Simulation summary

PdCd₄Au₂ [P-4m2, tetragonal]
functional: r²SCAN
density of states within about 0.4 eV of the Fermi level: 0.320 states/eV per atom

HfPd [P4/nmm, tetragonal]
functional: MN12-SX
remark: doubtful: the average over energy may be far from the value at the Fermi level itself, and can even change the other way
density of states within about 0.4 eV of the Fermi level: 0.614 states/eV per atom

IrCoSi [P4/nmm, tetragonal]
functional: r²SCAN
remark: doubtful: a missing or small moment may come from starting with too little spin, or none
density of states within about 0.4 eV of the Fermi level: 1.019 states/eV per atom

TaTiSi₂ [P2₁/m, monoclinic], periodic 4/4 multilayer
functional: PBEsol
density of states within about 0.4 eV of the Fermi level: 0.505 states/eV per atom

AgRhCo [Pmm2, orthorhombic]
functional: PBEsol
density of states within about 0.4 eV of the Fermi level: 1.142 states/eV per atom
spin polarisation near the Fermi level: -26.00 %
largest spin moment on one atom: 1.805 μB

diiron boride (Fe₂B) [I4/mcm, tetragonal]
functional: v2-sregTM
density of states within about 0.4 eV of the Fermi level: 0.665 states/eV per atom
spin polarisation near the Fermi level: -17.29 %
largest spin moment on one atom: 1.986 μB
experiment: ordered moment 1.9 μB (tetragonal CuAl2-type, for Fe)

IrCo4 [I4/m]
functional: PBEsol
remark: doubtful
density of states within about 0.4 eV of the Fermi level: 1.566 states/eV per atom

Ba2Cd [I4/mmm]
functional: PBEsol+D3(BJ)
density of states within about 0.4 eV of the Fermi level: 1.038 states/eV per atom

Sc₄Hf₂TlIn [P4/mmm, tetragonal], periodic 3/3 multilayer
functional: HSE06
density of states within about 0.4 eV of the Fermi level: 0.769 states/eV per atom

hexagonal close-packed yttrium
functional: PBEsol
density of states within about 0.4 eV of the Fermi level: 1.663 states/eV per atom

LaCoInGaBi [Pmmm], 1 + 1 superlattice
functional: PBEsol
density of states within about 0.4 eV of the Fermi level: 0.608 states/eV per atom
shear modulus (Hill average): 33.04 GPa
Young's modulus (Hill average): 86.22 GPa
highest zone-centre vibration of the computed cell: 329.7 cm⁻¹
Poisson's ratio (Hill average): 0.305
longitudinal speed of sound in a polycrystal: 3.736 km/s

Hf₂GaC [R-3m, rhombohedral]
functional: vdW-DF-C09
density of states within about 0.4 eV of the Fermi level: 0.303 states/eV per atom

TaMoRu₂Si₂ [Pmm2, orthorhombic], periodic 2/2 multilayer
functional: PBEsol
density of states within about 0.4 eV of the Fermi level: 0.492 states/eV per atom

Ti₂Mo₂GeSi [P4mm, tetragonal]
functional: r²SCAN
density of states within about 0.4 eV of the Fermi level: 0.797 states/eV per atom

Nb₂Ta₂AlGa [P-6m2, hexagonal], periodic 1/1 multilayer
functional: r²SCAN+rVV10
density of states within about 0.4 eV of the Fermi level: 0.675 states/eV per atom

SnGeSi₂C₂ [Pmm2, orthorhombic], periodic 2/2 multilayer
functional: LAK
density of states within about 0.4 eV of the Fermi level: 0.154 states/eV per atom

La₂Rh₂Pd₂BiSbAs₂ [P2₁/m, monoclinic], periodic 2/2 multilayer
functional: mTASK
density of states within about 0.4 eV of the Fermi level: 0.363 states/eV per atom

MoSe₂F [R-3m, rhombohedral]
functional: PBEsol
remark: doubtful: the cell's symmetry or starting geometry may have kept it from a lower structure
density of states within about 0.4 eV of the Fermi level: 0.504 states/eV per atom

HfZrNi₄Si₄ [Cmmm, orthorhombic], periodic 1/1 multilayer
functional: LAK
density of states within about 0.4 eV of the Fermi level: 0.555 states/eV per atom

HfPdRuCu [P4/mmm, tetragonal], periodic 2/2 multilayer
functional: PBEsol
density of states within about 0.4 eV of the Fermi level: 0.489 states/eV per atom

CsRbCd₂SbBi [Pma2, orthorhombic], periodic 2/2 multilayer
functional: PBEsol
remark: doubtful: the k-mesh, or the interpolation on it, may be too coarse
density of states within about 0.4 eV of the Fermi level: 0.126 states/eV per atom

Hf₂Ga [I4/mcm, tetragonal]
functional: r²SCAN
density of states within about 0.4 eV of the Fermi level: 0.907 states/eV per atom

aluminum monoselenide (AlSe) [Fm-3m, cubic]
functional: r²SCAN
density of states within about 0.4 eV of the Fermi level: 0.389 states/eV per atom

LaNiGe2 [Cmcm]
functional: optB86b-vdW
density of states within about 0.4 eV of the Fermi level: 0.455 states/eV per atom

Cr₈InGa [P4/m, tetragonal], periodic 1/1 multilayer
functional: AM05
remark: not the ground state; doubtful
density of states within about 0.4 eV of the Fermi level: 0.754 states/eV per atom

MoPdNi₂Ge₂ [P4mm, tetragonal]
functional: r²SCAN
remark: doubtful: the average over energy may be far from the value at the Fermi level itself, and can even change the other way
density of states within about 0.4 eV of the Fermi level: 0.736 states/eV per atom

Sc₄Fe₄Si₃Ge [Pm, monoclinic]
functional: HSEsol
remark: doubtful: a missing or small moment may come from starting with too little spin, or none
density of states within about 0.4 eV of the Fermi level: 0.615 states/eV per atom

LaCuHgAu [C2/m, monoclinic], periodic 2/2 multilayer
functional: HISS
density of states within about 0.4 eV of the Fermi level: 0.483 states/eV per atom

Fe4Co2SiGe [P-4m2], 1 + 1 superlattice
functional: PBEsol
density of states within about 0.4 eV of the Fermi level: 0.619 states/eV per atom
spin polarisation near the Fermi level: 0.47 %
largest spin moment on one atom: 2.641 μB

Sc₃Ru₂Fe [P4/mmm, tetragonal]
functional: AM05
density of states within about 0.4 eV of the Fermi level: 1.005 states/eV per atom
spin polarisation near the Fermi level: -42.67 %
largest spin moment on one atom: 1.751 μB

Ag₂ZnCdInGa [Pm, monoclinic], periodic 2/2 multilayer
functional: PBEsol
remark: doubtful: the cells may differ in a second way, such as a distortion that only some of them made, so their differences needn't come from the stated change
density of states within about 0.4 eV of the Fermi level: 0.252 states/eV per atom

Hf₂O [P-3m1, trigonal]
functional: r²SCAN
density of states within about 0.4 eV of the Fermi level: 0.225 states/eV per atom